r2SCAN predicts that cubic tantalum (Im-3m, no. 229) has a near-Fermi-level density of states (DOS, window half-width ≈ 0.4 eV) of 1.287 states/eV per atom. SevenNet-l3i5 (machine-learned potential) gives Fe_Pt in cubic Hf6 Pt1 Sn1 (Pm-3, no. 200) (site fraction 1/4) a ΔE_sub of 1.9 eV. HSE12 gives tetragonal Au2 Mo1 Ni1 (110) (P4mm, no. 99) (t_film = 5.8 Å) a near-Fermi-level density of states (DOS, window half-width ≈ 0.2 eV) of 0.527 states/eV per atom. PBEsol gives Al_Pd in L12 VPd3 (site fraction 1/24) a lattice parameter along the a axis of 3.841 Å, a ⟨d_NN⟩ (dopant site, 12-fold coordination) of 2.713 Å and a ΔV/V (per-atom volumes) of 0.248 %. mBEEF predicts that rhombohedral F6 Fr1 Pt1 (R-3m, no. 166) has a near-Fermi-level density of states (DOS, window half-width ≈ 0.4 eV) of 0.980 states/eV per atom. r²SCAN+D3(BJ)-ATM+SOC gives H_i^0 in triclinic ordered TiNb4Ge1.5Si1.5 (P1, no. 1) (32-atom supercell, referenced to the pure elements) (remark: doubtful: it includes the strain energy of another functional's geometry) an E_form of -0.4 eV. PBEsol predicts that Ca substituting for K (site 1 of 2) in K2BaSnI6 (R3) (1 in 6) has a ΔE_sub of 0.4 eV. PBEsol gives orthorhombic Si8 Ti3 W1 (C222, no. 21) a near-Fermi-level density of states (DOS, window half-width ≈ 0.4 eV) of 0.340 states/eV per atom. MACE-MPA-0 (machine-learned potential) gives Cr3Rh7 (C2/m) (remark: not the ground state) a formation energy of -0.1 eV per atom. PBEsol gives omega-phase titanium (10-11) (t_film = 15.9 Å) an electron work function of 4.0 eV. Measurements on Ti (P63/mmc) find a work function of 4.33 eV. HSE06 gives monoclinic Ag3 S2 Sb1 Se2 (C2, no. 5) a computed occupied-unoccupied gap of 0.905 eV. TASK predicts that hexagonal Al1 N1 Sc2 (P63/mmc, no. 194) has a near-Fermi-level density of states (DOS, window half-width ≈ 0.4 eV) of 0.448 states/eV per atom. r2SCAN gives the (10-10) surface of CaIr2RhAl4 (R-3m) (3.6 Å film) a mean nearest-neighbour distance of 2.511 Å, a distance between the top and bottom atomic planes of the slab of 4.407 Å and a shortest interatomic distance d_min of 2.288 Å. HSE06 predicts that tetragonal Br4 Cs2 I2 Sn1 (100) (I4/mmm, no. 139) (t_film = 11.9 Å) has an E_vac − E_CBM of 4.8 eV. HSE06 predicts that the (010) surface of Y7Pt2Se2 (Imm2) (22.6 Å film) has an electron work function of 3.6 eV. SOGGA predicts that β-indium monoselenide has a computed maximum bandgap in the neighbourhood of the Fermi energy of 0.394 eV and a computed occupied-unoccupied gap of 0.394 eV. Measurements on InSe (P63/mmc) find a band gap of 1.27 eV (300 K, optical absorption).